First-principles data

crystal, symmetry, system, theory, remark, result, observed
Cu3Au-type MnZn₃, -, FM spin arrangement, PBEsol, -, total magnetic moment per atom 0.65 μB/atom, -
Fe4Co3Pt, P4/mmm, -1% biaxial strain in the (100) plane, PET-OMat-S (machine-learned potential), -, strain-induced change in total energy 0.522 meV/atom; half-trace of the in-plane stress tensor (compression negative) -0.595 GPa, -
HfZr2Ta2N5, R-3m, -, vdW-DF-cx, -, electronic density of states near the Fermi level (within about 0.2 eV) 0.346 states/eV per atom, -
TiTa₃NbC₅, #160, -, SevenNet-l3i5 (machine-learned potential), -, ΔHf -0.68 eV/atom, -
Hf3SnO8, P-4m2, -, r2SCAN+rVV10, -, calculated bandgap 2.97 eV, -
GaAlPSb, Pmm2, -, PBEsol, doubtful: the gap is so narrow that the bands may be inverted, CBM effective mass 0.15 m_e, -
CdZnSeS, Pmm2, -, PBE+D4, -, mean atomic volume 23.9 Å³ per atom, -
AuO2, P42/mnm, -, PBEsol, doubtful: it includes the strain energy of another functional's geometry, ΔHf 0.09 eV/atom, -
ordered GeS₀.₁₂₅Se₀.₈₇₅, #6, (001) plane strained biaxially by -1.2%, rev-vdW-DF2, -, mean atomic volume 22.8 Å³ per atom, -
SrPbHfTiO₆, #25, "ε_[100] = -2.4%, uniaxial", r²SCAN, -, calculated bandgap 2.78 eV, -
Ga₂Al₂N₃Sb, #6, "-2.25% biaxial strain in (001), no Poisson relaxation", r²SCAN, -, mean distance to the closest neighbouring atom 1.979 Å; minimum distance from N to its nearest neighbors 1.799 Å; distance from nitrogen to the furthest atom in its first coordination sphere 1.954 Å, -
YGa₄BN₆, #156, -, HSE06@PBE, -, calculated bandgap 2.81 eV, -
ZnHgSeTe, #156, -, PET-MAD-S 1.6 (machine-learned potential), -, shear modulus (VRH average) 19.47 GPa; Hill-averaged Young's modulus 51.34 GPa; elastic stiffness coefficient c11 72.32 GPa; elastic stiffness coefficient c12 35.73 GPa; elastic stiffness coefficient c13 28.44 GPa; elastic stiffness coefficient c33 95.37 GPa, -
AgNi, #123, "ε_[001] = +1.2%, uniaxial", PBEsol, -, unit-cell edge length a 2.682 Å; c lattice constant 3.746 Å; density 10.26 g/cm^3; mean distance to the closest neighbouring atom 2.665 Å; minimum distance from Ni to its nearest neighbors 2.665 Å; distance from nickel to the furthest atom in its first coordination sphere 2.682 Å, -
MgSiO₃, #8, -, MACE-MPA-0 (machine-learned potential), -, incompressibility 81 GPa, MgSiO3 (Ca-poor pyroxene): bulk modulus 108 GPa (adiabatic)
WCrO₆, #123, -, SCAN, doubtful: it includes the strain energy of another functional's geometry, ΔHf -1.70 eV/atom, -
Ba₂SnTiO₆, #123, "ε_[100] = -0.5%, uniaxial", PBE, -, strain-induced change in total energy 0.231 meV/atom; applied uniaxial stress (σ > 0 for tension) -1.057 GPa, -
InGa₂N₃, #156, (0001) plane strained biaxially by +3%, LDA, -, directionally averaged hole effective mass (harmonic mean) 0.281 m_e, -
MnP-type NiSi, Pnma, -, r²SCAN, -, electronic density of states near the Fermi level (within about 0.2 eV) 0.237 states/eV per atom, -
ScTiTaO₆, #102, -, HSE06, -, calculated minimum direct band gap 3.827 eV, -
OsSe2, Pnnm, -, PET-MAD-S 1.6 (machine-learned potential), -, minimum optical phonon frequency ω_min at the Γ point (imaginary modes negative) 119.0 1/cm, -
Hg₂MgZn₃Se₆, #1, "P1 ordering, 43% unlike pairs", PBEsol, -, ΔHf -0.59 eV/atom, -
ZnSiN₂, #156, "ε_[0001] = -1%, uniaxial", LDA, -, mean atomic volume 10.1 Å³ per atom, -
SnZrO₃, #221, -, HSE06@PBE, -, calculated bandgap 2.74 eV, -
TiTaSiGe, #47, (001) plane strained biaxially by +1%, r²SCAN, -, electronic density of states near the Fermi level (within about 0.2 eV) 0.434 states/eV per atom; strain-induced change in total energy 1.846 meV/atom; half-trace of the in-plane stress tensor (compression negative) 1.944 GPa, -
ZrSiC₂, #160, "[0001] axis strained by +1.6%, remaining dimensions unchanged", HSE06@PBE, -, calculated bandgap 1.75 eV, -
hexagonal Fe₃Sn, -, spin polarization neglected, AM05, -, electronic density of states near the Fermi level (within about 0.2 eV) 3.071 states/eV per atom, -
BaSrMgO₃, #44, -, PBEsol, -, CBM effective mass 0.36 m_e, -
WSiC₂, #156, (0001) plane strained biaxially by -3%, r²SCAN, -, electronic density of states near the Fermi level (within about 0.2 eV) 0.410 states/eV per atom, -
ordered PbS₀.₅Se₀.₅, #123, -, revPBE, -, energy per atom referenced to the C2/m structure 7.35 meV/atom, -
Sr₂RuNbO₆, #12, -, PBEsol, -, total magnetic moment per atom 0.10 μB/atom, -
wurtzite ZnSe, P63mc, -, PBE, -, shear modulus (VRH average) 26.86 GPa; Hill-averaged Young's modulus 69.60 GPa; elastic stiffness coefficient c11 94.82 GPa; elastic stiffness coefficient c12 42.22 GPa; elastic stiffness coefficient c13 31.29 GPa, "ZnSe (F-43m): shear modulus 29.1 GPa, Young's modulus 70.3 GPa"